Simulation summary

Calculations on hexagonal Gd2O3 (P-3m1) with HSE06+D3(BJ) yield a largest spin moment on one atom of 6.843 μB.
Calculations on LaSb2FeO6 (R3, no. 146) with HSE03 yield a largest spin moment on one atom of 4.176 μB.
With GGA-PBE, we obtain for ScCrO3 (R3c) a largest spin moment on one atom of 2.385 μB. In experiments on ScCrO3 (Pnma), the ordered moment is 2.7 μB (for Cr, at 1.5 K, by neutron diffraction, on a powder).
With DFT-LDA, we obtain for CoSbO4 (I-4m2, no. 119) ((100) plane strained biaxially by -1.6%) (remark: doubtful) a largest spin moment on one atom of 0.533 μB.
With GGA-PBE, we obtain for TiFeO3 (R3c) (+0.8% uniaxial strain along [0001]) a largest spin moment on one atom of 3.287 μB, an energy relative to the unstrained cell of 0.387 meV/atom and a uniaxial stress, positive in tension of 1.306 GPa. Experiment gives unstrained TiFeO3 (ilmenite, R-3) an ordered moment of 4 μB (for Fe).
Calculations on rutile NiF2 (P4_2/mnm, no. 136) (+1.6% (001) biaxial strain, out-of-plane dimension fixed) with GGA-PBEsol yield a largest spin moment on one atom of 1.622 μB, an energy relative to the unstrained cell of 3.369 meV/atom and a mean in-plane stress, positive in tension of 3.879 GPa. In the lab, unstrained NiF2 (tetragonal, P42/mnm) shows an ordered moment of 2 μB (for Ni, 23 K).
Calculations on FeCaCO4 (Cccm, no. 66) with PBE+U yield a largest spin moment on one atom of 3.690 μB.
Calculations on CoTa2B2 (P4/mbm, no. 127) with GGA-PBE yield a largest spin moment on one atom of 1.070 μB.
Calculations on ZnCoCs6Cl10 (I-42m, no. 121) (uniaxial strain ∥ [110]: -1.6%) with GGA-PBEsol yield a largest spin moment on one atom of 2.380 μB, an energy relative to the unstrained cell of 0.592 meV/atom and a uniaxial stress, positive in tension of -0.296 GPa.
With r²SCAN, we obtain for MnSrSbF (P4/nmm, no. 129) ((001) plane strained biaxially by -0.75%) a largest spin moment on one atom of 4.083 μB, an energy relative to the unstrained cell of 0.696 meV/atom and a mean in-plane stress, positive in tension of -0.613 GPa.
Calculations on Na2FeO4 (Cmcm) (-2.4% biaxial strain in the (001) plane, other dimensions held) with r²SCAN yield a largest spin moment on one atom of 1.295 μB.
Calculations on spinel Fe2MnO4 (Fd-3m, no. 227) with PBE+U yield a largest spin moment on one atom of 4.323 μB. Measurements on it find an ordered moment of 4.6 μB (spinel, for Mn, 4.2 K, tetrahedral A-site average, about 81% Mn, rest Fe, neutron diffraction).